With PBE, we obtain for Fe3Ge2 (R-3m, No. 166) a net magnetic moment μ of 1.0 μB per atom. In experiments on Fe1.5Ge (alloy, Ni2In type, P63/mmc), the saturation moment per atom is 0.84 μB.
With PBE, we obtain for GeTa4Te4 (Ibam, No. 72) a net magnetic moment μ of 0.0 μB per atom.
With r²SCAN+U, we obtain for NiVCl6 (R3) (remark: the magnetic order is undecided) a net magnetic moment μ of 0.1 μB per atom.
With r2SCAN, we obtain for FeBaO3 (P63mc, No. 186) a net magnetic moment μ of 0.0 μB per atom. As measured, FeBaO3 (cubic perovskite, Pm-3m) has a saturation moment per atom of 0.7 μB (powder, in a saturating field, magnetisation).